Computed values

Crystal & Symmetry & Theory & Cell volume per atom [Å³ per atom] & experiment \\
\hline
fluorite-type NiSi2 & - & GGA-PBE & 13.5 & volume 13.17 Å³/atom (diffraction) \\
WSnTe4 & Imma, No. 74 & optB88-vdW & 33.7 & - \\